Computed values

Sr2SnO4 (space group Cmce) by HSE06 hybrid DFT => calculated minimum vertical gap between the valence and conduction bands 4.72 eV, calculated SOC-corrected band gap 4.61 eV [measured: optical gap = 4.6 eV (roughly, at an unstated temperature, by optical absorption)]
Mn2FeB2 (space group P4/mbm) by r2SCAN meta-GGA => max. atomic moment 2.38 μ_B, saturation magnetization 1.71 T, absolute spin polarisation at the Fermi level 42 %, energy gain of the FM state over the most stable alternative spin configuration 48 meV per magnetic atom
Tm4As3Se (space group I4/mmm) by r2SCAN meta-GGA => ΔE_f -1.9 eV/atom
Ca4GeN4 (space group P21/c), C_{i} by the study of a defect (r2SCAN, against HSE06's band edges) => energy of formation of the defect with the Fermi energy at the gap centre, in the growth limit that favours it 2.19 eV, formation energy of the interstitial with the Fermi level at midgap, referenced to the pure element 1.20 eV
(111)-oriented Sr2Cu3O5 surface (space group Cmmm) by r2SCAN meta-GGA => ionization potential (IP) 4.4 eV
BaGa2GeSe6 (space group P1) by r2SCAN meta-GGA => ε_∞ (r2SCAN) 6.61
FeB-type LaSi (space group Pnma) by r2SCAN+rVV10 => density 5.41 g cm⁻³, formation energy ΔE_cp relative to the most competing phases 5 meV atom⁻¹, E_coh 5.34 eV/atom, N(E_F) 0.69 per eV per atom [measured: density = 5.43 g/cm³ (X-ray)]
MgHg3Se4 (space group P-43m) by the study of doping limits (r2SCAN+rVV10, against HSE06's band edges) => n-type dopability limit below the conduction-band minimum (CBM) -0.57 eV, p-type doping limit above the VBM 0.07 eV, lower of the n-type and p-type doping limits -0.57 eV
(100)-oriented K2MgMoO2(AsO4)2 surface (space group P1), on: cation by r2SCAN meta-GGA (remark: with the H2O split) => ΔE_ads(H2O) at a metal/metalloid cation site -3.21 eV
BaSrTi2O6 (space group I4mm), V_{Sr} by the study of a defect in HSE06 (with r2SCAN's lattice and size correction) => depth of the defect donor level from the conduction band edge (HSE06 hybrid functional) 2.80 eV, HSE06 defect acceptor level above the VBM 0.59 eV, depth of the deepest CTL from the closest band edge (HSE06 hybrid functional) 0.59 eV
Zn2TaN3 (space group Cmc21), F_{i} by r2SCAN, against HSE06's band edges => donor ionization energy 2.71 eV, acceptor transition level relative to the valence band maximum 1.34 eV, deepest defect level measured from the nearest band edge 1.34 eV
Cs6CdSe4 (space group P63mc) by r2SCAN meta-GGA => net magnetization 0.0 μB/atom